| Formula | Symmetry | System | Functional | Remark | Result | experiment |
|---|---|---|---|---|---|---|
| GaHfN2F | P-6m2 | - | PET-MAD-S 1.6 (machine-learned potential) | - | shear modulus (Hill average) 39.94 GPa; Young's modulus (Hill average) 111.8 GPa; elastic constant C11 247.3 GPa; elastic constant C12 181.8 GPa; elastic constant C13 69.78 GPa; elastic constant C33 580.9 GPa | - |
| Ge₂SSe | - | nanosheet, +2% biaxial strain in its plane | WC | without LO-TO splitting | highest zone-center phonon frequency 313 cm-1 | - |
| YSc2InN4 | I-4m2 | +2.4% biaxial strain in the (110) plane | HSEsol | - | calculated band gap 1.51 eV | - |
| Co₃Pt₂Cu₃Al₈ | Pmm2 | +2.4% biaxial strain in the (001) plane | DFT-LDA | doubtful: the run may have ended in a false, metastable or unconverged electronic or spin state | net magnetic moment 0.01 μB/atom | - |
| SrTiNi2As2 | R3m | - | PET-OMat-S (machine-learned potential) | - | shear modulus (Hill average) 41.62 GPa; Young's modulus (Hill average) 106.8 GPa; elastic constant C11 159.1 GPa; elastic constant C12 53.69 GPa; elastic constant C13 51.64 GPa; elastic constant C33 115.7 GPa | - |
| NbTi₂Si₂Ge | P2/m | +3% biaxial strain in the (001) plane | rSCAN | - | density of states within about 0.2 eV of the Fermi level 0.465 states/eV per atom | - |
| HfZr₂GeO₈ | Amm2 | at 3 GPa | GGA-PBEsol | - | volume 10.7 Å³/atom | - |
| PdIr₃Ge₂Si₂ | Pm | - | r2SCAN meta-GGA | - | formation energy -0.55 eV/atom | - |
| Li₂TaAsO₆ | P4/m | on the lattice of Li2TaNbO6 | HSE06 hybrid DFT | - | calculated band gap 1.40 eV | - |
| LaInN2 | P4/mmm | at 3 GPa | r2SCAN meta-GGA | - | density of states within about 0.2 eV of the Fermi level 0.245 states/eV per atom; mean Fermi velocity 2.843 10⁵ m/s | - |
| Li₂CuBi | Fm3̄m | - | DFT-LDA | - | density of states within about 0.2 eV of the Fermi level 0.325 states/eV per atom; mean Fermi velocity 7.483 10⁵ m/s; elastic constant C11 46.53 GPa; elastic constant C12 54.20 GPa; elastic constant C44 44.09 GPa | - |
| MoSSe | P3m1 | - | vdW-DF-C09 | - | calculated band gap 0.33 eV | MoSSe (P3m1): optical gap = 1.68 eV (film, 1 layer, photoluminescence) |
| HfTiN₂ | P4/mmm | +2% biaxial strain in the (001) plane | PW91 | - | density of states within about 0.2 eV of the Fermi level 0.419 states/eV per atom; mean Fermi velocity 7.213 10⁵ m/s | - |
| In₆P₅As | C222 | - | HSE06@PBE | - | calculated band gap 1.04 eV | - |
| tetradymite-type Sb₂SeTe₂ | R3̄m | +1.5% shear strain between [11-20] and [0001] | SevenNet-l3i5+D3(BJ) (machine-learned potential) | without LO-TO splitting | highest zone-center phonon frequency 186 cm-1 | unstrained Sb2SeTe2 (rhombohedral tetradymite-type, R-3m): highest zone-centre phonon = 168 cm⁻¹ (300 K, polarised micro-Raman) |
| Fe₃CdSn | R3m | +1.5% biaxial strain in the (0001) plane, other dimensions held | PET-OMat-S (machine-learned potential) | - | energy relative to the unstrained cell 4.870 meV/atom; mean in-plane stress, positive in tension 3.127 GPa | - |